Crystal & Symmetry & Case & Functional & Result & lab value \\
\hline
TlCrGeSeS$_{3}$ & P2$_{1}$/m, no. 11 & - & hybrid DFT (HSE06) & theoretical E$_{g}$ (direct) 0.98 eV & - \\
Heusler Co$_{2}$TiSn & - & - & DFT (r2SCAN) & B$_{0}$ 172 GPa & - \\
YCo & Pnma, no. 62 & - & DFT (r2SCAN) & average volume per atom 21.0 Å³/atom & - \\
Ti$_{23}$N$_{30}$ & C2/m, no. 12 & - & DFT (r2SCAN) & formation enthalpy -1.66 eV/atom & - \\
Al$_{2}$GeTe(110) surface & I$\bar{4}$2d, no. 122 & - & r2SCAN+rVV10 & E$_{vac}$ − E$_{VBM}$ 5.05 eV & - \\
ScIn3O6 & Ia-3 & - & hybrid DFT (HSE06) & average volume per atom 12.8 Å³/atom & - \\
Pt$_{3}$Zn$_{7}$ & Imm2, no. 44 & neutral vacancy on the Pt sublattice & DFT (r2SCAN) & change in total cell magnetization due to one vacancy 0.00 μB & - \\
InP & P4$_{2}$/mnm, no. 136 & - & r2SCAN+rVV10 & formation enthalpy -0.27 eV/atom & InP (F-43m): formation enthalpy = -75 kJ/mol, or -0.39 eV/atom (298 K, thermochemical tables) \\